First-principles data

Calculations on tetragonal Ti$_3$Pt$_2$Si [P4/mmm, tetragonal] with r2SCAN yield an atomic volume of 14.9 Å³ per atom. In experiments on unstrained Cu2ZnSnS4 (I-4), the volume is 20.02 Å³/atom (293 K, diffraction). Calculations on kesterite-type Cu$_2$ZnSnS$_4$ ((001) biaxial strain, ε = +3.6%) with HSE06 yield an atomic volume of 20.8 Å³ per atom.